Calculated properties

vacancy-ordered double perovskite Rb2SnBr6 (Fm-3m), +1% biaxial strain in the (110) plane, other dimensions held by GLLB-SC -> electron band mass 0.49 m_0
PtHfSe₂Te₂, 2D sheet, +1.5% in-plane biaxial strain by rSCAN (remark: doubtful) -> E_vac − E_VBM 5.3 eV
InN by DFT-PBE -> V/N 16 Å^3/atom [observed: volume 15.39 Å³/atom (diffraction)]
As₂Se₃, 2D sheet by PET-OMAD-S+D3(BJ) (machine-learned potential) -> E_form 0.0 eV per atom